Formula; Symmetry; System; Method; Remark; Result; experiment
C₂GaNb; P6₃mc; -; PET-OMat-S (machine-learned potential); -; "G_VRH 51.09 GPa; Hill-averaged Young's modulus 137.2 GPa; c11 238.8 GPa; c12 126.9 GPa; c13 86.59 GPa; c33 237.0 GPa"; -
BiSe₄V; P3m1; -; PBE+D3(BJ); -; enthalpy of formation -0.28 eV/atom; -
CuMn₂NiSb₂; R3m; -; GGA-PBEsol; -; "density of electronic states g(E) within roughly 0.2 eV on either side of the Fermi level 0.393 states/eV per atom; near-E_F spin polarization -4.50 %; maximum local spin moment 3.850 μ_B"; -
ordered Ge₀.₇₅Si₀.₂₅; P-4m2; -1.5% uniaxial strain along [100]; PET-OMat-S (machine-learned potential); -; cell volume per atom 22.7 Å³ per atom; -
Hf₂InO₆Rb; I-42m; at 4 GPa; GGA-PBE; -; cell volume per atom 13.1 Å³ per atom; -
Ge2VSbTe5; P3m1; -0.75% biaxial strain in the (0001) plane; rev-vdW-DF2; -; cell volume per atom 27.5 Å³ per atom; -
ordered Cd₀.₅Hg₀.₅Te₀.₈₇₅Se₀.₁₂₅; P3m1; +2.4% biaxial strain in the (10-10) plane; SevenNet-l3i5 (machine-learned potential); -; "energy relative to the unstrained structure 6.501 meV/atom; ⟨σ_∥⟩ (tension positive) 1.205 GPa"; -
MoO₉W₂; Cmmm; +0.75% biaxial strain in the (001) plane; GGA-PBE; -; "energy relative to the unstrained structure 2.066 meV/atom; ⟨σ_∥⟩ (tension positive) 3.200 GPa"; -
Pb8SSe3Te4; C2/m; -; GGA-PBEsol; -; cell volume per atom 30.4 Å³ per atom; -
ordered AlAs₀.₅P₀.₅; P-4m2; -3% uniaxial strain along [001]; GGA-PBE; -; cell volume per atom 22.2 Å³ per atom; -
ordered HfPtS₃.₅Se₀.₅; Cm; -; PET-MAD-S 1.6 (machine-learned potential); -; "G_VRH 24.47 GPa; Hill-averaged Young's modulus 61.83 GPa; ν_VRH 0.263; longitudinal sound velocity v_l (polycrystalline) 3.385 km s⁻¹; aggregate shear-wave velocity V_S 1.919 km s⁻¹; θ_D^el 227.2 K"; -
PdPt₃Si₄; Pm; -; GGA-PBE; -; density of electronic states g(E) within roughly 0.2 eV on either side of the Fermi level 0.231 states/eV per atom; -
ordered Na₀.₅Li₀.₅NbO₃; R3; -; r²SCAN; -; m_h* (harmonic average over directions) 2.479 m_0; -
MoNbS₂Se₂; P3m1; -; vdW-DF-cx; -; density of electronic states g(E) within roughly 0.2 eV on either side of the Fermi level 0.469 states/eV per atom; -
AgCuS; Cmcm; at 20 GPa; LDA; -; cell volume per atom 12.9 Å³ per atom; AgCuS (Cmcm) at ambient pressure: volume = 18.00 Å³/atom (diffraction)
BAs; -; sheet; GGA-PBE; -; average in-plane Young's modulus of the sheet 115.3 N/m; -
Cl₂Mg; P4₂/mnm; -; GGA-PBEsol; without LO-TO splitting; ω_max(Γ) 316 cm^-1; -
Ag₂LuO₄Ru; C2/m; -; GGA-PBE; -; "density of electronic states g(E) within roughly 0.2 eV on either side of the Fermi level 0.425 states/eV per atom; near-E_F spin polarization -88.14 %; maximum local spin moment 0.760 μ_B"; -
CuSe; Fm-3m; -; PET-OMat-S (machine-learned potential); doubtful: it includes the strain energy of another functional's geometry; enthalpy of formation -0.05 eV/atom; CuSe (α, P63/mmc): formation enthalpy = -39.5 kJ/mol (298.15 K, direct synthesis calorimetry)
BaCl₂; Pnma; -2.4% biaxial strain in the (001) plane; GGA-PBEsol; without LO-TO splitting; ω_max(Γ) 210 cm^-1; -
ordered Cs₀.₅Rb₂.₅AuGe₄; Pmm2; -0.8% biaxial strain in the (001) plane; GGA-PBEsol; -; m_e* 0.62 m_0; -
ZrGe2SiO8; C2; -; GGA-PBEsol; -; cell volume per atom 16.9 Å³ per atom; -
BN₂Sb; P3m1; -; GGA-PBEsol; -; cell volume per atom 10.5 Å³ per atom; -
Co; Fm-3m; -; r²SCAN; -; bulk modulus K 208 GPa; bulk modulus = 187 GPa (fcc)
Ge₈Hf₉Ni₅; Immm; -; GGA-PBE; -; magnetization M 0.00 μB per atom; -
CaMg7Ge4; P-43m; on the lattice of CaMg7Si4; PET-OMAD-S+D3(BJ) (machine-learned potential); -; frequency of the lowest Γ-point optical mode (negative values denote imaginary frequencies) 110.8 cm^-1; -
C40 Si₂Ta; P6₄22; +3% uniaxial strain along [1-100], other dimensions held; PET-OMAD-S (machine-learned potential); -; "energy relative to the unstrained structure 12.66 meV/atom; uniaxial stress (tension positive) 9.021 GPa"; -
Cl₃Mn; -; 2D sheet; GGA-PBEsol; -; theoretical bandgap energy 0.00 eV; -
O₅SiW; Pm; +0.5% biaxial strain in the (001) plane; GLLB-SC; doubtful; m_h* (harmonic average over directions) 5.187 m_0; -
AsCl₂CsSr₂; P-6m2; +1.5% shear strain between [0001] and [1-100]; GGA-PBEsol; -; "energy relative to the unstrained structure 0.268 meV/atom; shear component of the stress tensor 0.174 GPa"; -
ordered SnS₀.₂₅Se₀.₅Te₀.₂₅; Pm; on the lattice of Ge4SSe2Te; rev-vdW-DF2; doubtful; density of electronic states g(E) within roughly 0.2 eV on either side of the Fermi level 0.060 states/eV per atom; -
MgTiO3; R-3c; -; GGA-PBEsol; -; "mass density 3.920 g/cm^3; ⟨d_NN⟩ 1.956 angstrom; a-axis lattice constant 5.174 angstrom; cell parameter along the c axis 13.18 angstrom; average nearest-neighbor distance at the 3-coordinate Mg site 1.982 angstrom"; MgTiO3 (R-3): density = 3.91 g/cm³ (298 K)